Computed values

PBE run on pyrite-type FeTe₂ finished: cell volume per atom = 20.6 Å3/atom; vs experiment: FeTe2 (Pnnm): volume 21.44 Å³/atom (diffraction)